Calculations on molybdenum monophosphide [P-6m2] (+1.5% shear strain between [0001] and [11-20]) with r2SCAN yield a density of states within about 0.2 eV of the Fermi level of 0.376 states/eV per atom, a mean Fermi velocity of 6.361 10⁵ m/s, a Drude plasma energy (mean over directions) of 5.489 eV, a resistivity times mean free path, ρλ (mean over directions) of 11.53 10⁻¹⁶ Ω m², an energy relative to the unstrained cell of 1.744 meV/atom and a shear stress of 2.602 GPa.
With AM05, we obtain for WC-type molybdenum monocarbide a density of states within about 0.2 eV of the Fermi level of 0.213 states/eV per atom and a mean Fermi velocity of 5.668 10⁵ m/s.
With vdW-DF3-opt2, we obtain for NbIrAgPt [Pmmm] a density of states within about 0.2 eV of the Fermi level of 1.078 states/eV per atom and a mean Fermi velocity of 2.874 10⁵ m/s.
With HSE06, we obtain for ScCo2Sn [Fm-3m] a density of states within about 0.2 eV of the Fermi level of 0.479 states/eV per atom, a spin polarisation near the Fermi level of -55.91 % and a largest spin moment on one atom of 1.804 μB. When it is measured, the ordered moment is 0.55 μB (for Co, magnetization at 5 K).
With PBEsol, we obtain for ScSnTe [P4/nmm] (+1% biaxial strain in the (001) plane, other dimensions held) a density of states within about 0.2 eV of the Fermi level of 0.525 states/eV per atom, an energy relative to the unstrained cell of 2.692 meV/atom and a mean in-plane stress, positive in tension of 1.670 GPa.
Calculations on LiNi [R-3m] (on the lattice of MgNi) with r2SCAN yield a density of states within about 0.2 eV of the Fermi level of 0.479 states/eV per atom, a spin polarisation near the Fermi level of -42.59 %, a largest spin moment on one atom of 0.657 μB, a Drude plasma energy (mean over directions) of 4.932 eV, a Drude plasma energy (in the basal plane) of 5.637 eV and a Drude plasma energy (along c) of 3.072 eV.
With r2SCAN, we obtain for RhIn [P63/mmc] (on the lattice of PdIn) a density of states within about 0.2 eV of the Fermi level of 0.923 states/eV per atom, a Drude plasma energy (mean over directions) of 3.461 eV, a Drude plasma energy (in the basal plane) of 3.593 eV, a Drude plasma energy (along c) of 3.183 eV, a resistivity times mean free path, ρλ (mean over directions) of 18.56 10⁻¹⁶ Ω m² and a resistivity times mean free path, ρλ (in the basal plane) of 18.01 10⁻¹⁶ Ω m².
Calculations on HgAl2PbBr4 [C2/m] with r2SCAN yield a density of states within about 0.2 eV of the Fermi level of 0.153 states/eV per atom.
Calculations on Sc3Ru2Ni [P4/mmm] with r2SCAN yield a density of states within about 0.2 eV of the Fermi level of 0.376 states/eV per atom, a Drude plasma energy (mean over directions) of 4.612 eV, a Drude plasma energy (in the basal plane) of 4.437 eV, a Drude plasma energy (along c) of 4.944 eV, a resistivity times mean free path, ρλ (mean over directions) of 15.66 10⁻¹⁶ Ω m² and a resistivity times mean free path, ρλ (in the basal plane) of 16.39 10⁻¹⁶ Ω m².
With r2SCAN+rVV10, we obtain for Zr2S2SeTe [P3m1] a density of states within about 0.2 eV of the Fermi level of 0.224 states/eV per atom.
With PBEsol, we obtain for Pb2Si3C4Ge [I-4m2] (on the lattice of Sn2Si3C4Ge) a density of states within about 0.2 eV of the Fermi level of 0.152 states/eV per atom.
Calculations on 1T-platinum ditelluride (-2.4% biaxial strain in the (0001) plane) with PBEsol (remark: doubtful: it relaxed to a cell whose proportions differ from the given one's by over 8%) yield a density of states within about 0.2 eV of the Fermi level of 0.441 states/eV per atom, a mean Fermi velocity of 5.948 10⁵ m/s, an energy relative to the unstrained cell of 15.19 meV/atom and a mean in-plane stress, positive in tension of -4.064 GPa.